formula, space group, system, lab value, theory, volume [Å³/atom]
CoNiAl6, No. 187, -, -, MACE-MPA-0 (machine-learned potential), 14
PtPdSi2, P21/m, -3% biaxial strain in the (100) plane, -, optB88-vdW, 15
tantalum tetrachloride (TaCl4), No. 12, -, volume = 24.57 Å³/atom (diffraction), rev-vdW-DF2, 24
Ag2PbHfO4, No. 187, -, -, r2SCAN, 17